{"formula": "Sn5SiGe6", "sg": "P31m", "xc": "GFN1-xTB (tight binding)", "average volume per atom [Å^3/atom]": 27.2}
{"formula": "ordered K0.5Li0.5TaO3", "sg": "R3", "case": "-0.75% biaxial strain in the (0001) plane", "xc": "SevenNet-l3i5 (machine-learned potential)", "average volume per atom [Å^3/atom]": 12.7}
{"formula": "HfZr2CN2", "sg": "P3m1", "xc": "PET-OMat-S (machine-learned potential)", "min. optical phonon freq. at Γ (imag. as negative) [1/cm]": 112.4}
{"formula": "H4NF", "sg": "P6_3mc", "case": "+1% biaxial strain in the (0001) plane", "xc": "r2SCAN meta-GGA", "average volume per atom [Å^3/atom]": 10.2, "experimental value": "unstrained H4NF (P63mc): volume = 10.17 Å³/atom (diffraction)"}
{"formula": "HfTiTa2N4", "sg": "P2/m", "xc": "SevenNet-l3i5 (machine-learned potential)", "bulk modulus B [GPa]": 292}
{"formula": "NbWS3Se", "sg": "P3m1", "xc": "PBE+D3(BJ)", "formation energy [eV per atom]": -0.96}
{"formula": "Sn3PbO4", "case": "sheet, +1.6% uniaxial strain in its plane, at right angles to a shortest lattice vector", "xc": "PET-MAD-S 1.6 (machine-learned potential)", "min. optical phonon freq. at Γ (imag. as negative) [1/cm]": 62.64}
{"formula": "Ba2SnTiO6", "sg": "P4/mmm", "case": "-1% biaxial strain in the (110) plane", "xc": "PET-OMat-S (machine-learned potential)", "average volume per atom [Å^3/atom]": 13.7}
{"formula": "InGaSe3", "case": "nanosheet, +2% uniaxial strain in its plane, at right angles to a shortest lattice vector", "xc": "DFT (PBE)", "remark": "doubtful", "IP [eV]": 6.17}
{"formula": "NiBr2", "sg": "R-3m", "case": "+0.8% biaxial strain in the (0001) plane", "xc": "DFT (PBE)", "magnetic moment per atom [μB/atom]": 0.67}
{"formula": "CdSb-type zinc monoantimonide", "case": "+1% uniaxial strain along [100]", "xc": "DFT (PBEsol)", "min. optical phonon freq. at Γ (imag. as negative) [1/cm]": 33.43}
{"formula": "Sn2GeSiO8", "sg": "Pm", "case": "+0.75% biaxial strain in the (001) plane", "xc": "HSE06@PBE", "computed direct gap Eg,dir [eV]": 3.258}
{"formula": "Ge5C3", "sg": "Cm", "case": "+3% biaxial strain in the (001) plane, other dimensions held", "xc": "GFN1-xTB (tight binding)", "average DOS within approximately ±0.2 eV of the Fermi level [states/eV per atom]": 0.166, "E_strained − E_unstrained [meV per atom]": 15.56, "average in-plane normal stress (+ tensile, − compressive) [GPa]": 4.603}
{"formula": "TiMo3S8", "sg": "P-6m2", "case": "-3% biaxial strain in the (0001) plane", "xc": "DFT (PBE)", "remark": "doubtful: the average over energy may be far from the value at the Fermi level itself, and can even change the other way", "average DOS within approximately ±0.4 eV of the Fermi level [states/eV per atom]": 0.136}
{"formula": "NbW3Si8", "sg": "C2/m", "xc": "DFT (PBE)", "theoretical density [g/cc]": 8.631, "average nearest-neighbor distance [Å]": 2.633, "lattice parameter along the a axis [Å]": 8.585, "lattice constant b [Å]": 3.240, "c [Å]": 12.58, "conventional unit cell angle β [degrees]": 107.1}
{"formula": "zinc-blende ZnTe", "xc": "GW (G₀W₀@PBE)", "computed direct gap Eg,dir [eV]": 1.751, "experimental value": "band gap = 2.2 eV (sphalerite)"}
{"formula": "Cs2RbCl3", "sg": "I4/mmm", "xc": "DFT (PBEsol)", "electron effective mass m* [mₑ]": 0.41}
{"formula": "ordered In0.75Ga0.25Te0.5Se0.5", "sg": "P3m1", "case": "+1.5% biaxial strain in the (0001) plane, other dimensions held", "xc": "PBE+D3(BJ)", "E_strained − E_unstrained [meV per atom]": 2.835, "average in-plane normal stress (+ tensile, − compressive) [GPa]": 1.133}
{"formula": "millerite (nickel(II) sulfide)", "case": "-1% biaxial strain in the (0001) plane", "xc": "DFT (PBEsol)", "lattice parameter along the a axis [Å]": 9.320, "c [Å]": 3.117, "theoretical density [g/cc]": 5.784, "average nearest-neighbor distance [Å]": 2.191, "shortest Ni–X distance (X in the first shell) [Å]": 2.191, "longest Ni–neighbour distance in the first coordination sphere [Å]": 2.470, "experimental value": "unstrained NiS (millerite, R3m): a = 9.61, c = 3.148 Å, density = 5.5 g/cm³ (given as specific gravity)"}
{"formula": "Hf4Mo2CN5", "sg": "P-3m1", "xc": "r2SCAN meta-GGA", "formation energy [eV per atom]": -1.17}
{"formula": "α-LiAlO2", "sg": "R-3m", "case": "-0.5% biaxial strain in the (11-20) plane", "xc": "DFT (PBEsol)", "E_strained − E_unstrained [meV per atom]": 0.443, "average in-plane normal stress (+ tensile, − compressive) [GPa]": -1.761}
{"formula": "β-silicon nitride", "case": "+1.5% shear strain between [11-20] and [1-100]", "xc": "GFN1-xTB (tight binding)", "electron effective mass m* [mₑ]": 1.27, "experimental value": "Si3N4 (amorphous): electron mass = 0.5 m_e (film, approximate value)"}
{"formula": "anticotunnite rubidium sulfide", "xc": "DFT-LDA", "formation energy [eV per atom]": -1.13, "experimental value": "Rb2S (Fm-3m): formation enthalpy = -83.2 kcal/mol, or -1.2 eV/atom (298 K)"}
{"formula": "PbMgFeH6", "sg": "F-43m", "case": "at 12 GPa", "xc": "DFT (PBEsol)", "lattice parameter along the a axis [Å]": 6.576, "theoretical density [g/cc]": 6.853, "average nearest-neighbor distance [Å]": 1.748, "shortest H–X distance (X in the first shell) [Å]": 1.583, "longest H–neighbour distance in the first coordination sphere [Å]": 1.583, "relative volume variation [%]": -13.22}
{"formula": "ordered In0.25Ga0.25Al0.5N", "sg": "P-42m", "xc": "r²SCAN+D3(BJ)", "average volume per atom [Å^3/atom]": 11.7}
{"formula": "RuNi", "sg": "R-3m", "case": "-0.75% biaxial strain in the (0001) plane", "xc": "PET-MAD-S 1.6 (machine-learned potential)", "average volume per atom [Å^3/atom]": 12.0}
{"formula": "SnWS3Se", "sg": "P3m1", "xc": "HSE06 hybrid DFT", "remark": "doubtful: the step to a band edge, which was taken from another method's bands, may not hold here", "computed direct gap Eg,dir [eV]": 1.743}
{"formula": "SnZrTiS6", "case": "nanosheet", "xc": "DFT (PBE)", "average nearest-neighbor distance [Å]": 2.487, "distance between the outermost atomic planes [Å]": 2.898, "lattice parameter along the a axis [Å]": 6.257, "mean Sn-site bond distance (CN = 6) [Å]": 2.584}
{"formula": "Sc4Y3N7", "sg": "C2/m", "xc": "PET-OMat-S (machine-learned potential)", "min. optical phonon freq. at Γ (imag. as negative) [1/cm]": 132.7}
{"formula": "tetragonal copper(I) sulfide", "xc": "r²SCAN+D3(BJ)-ATM", "electron effective mass m* [mₑ]": 0.29}
{"formula": "LiRhAl2", "sg": "Fm-3m", "case": "+2% biaxial strain in the (001) plane", "xc": "DFT (PBE)", "computed bandgap [eV]": 0.00}
{"formula": "Ga3AlP2As2", "sg": "Pm", "xc": "HSE06@PBE", "computed direct gap Eg,dir [eV]": 1.904}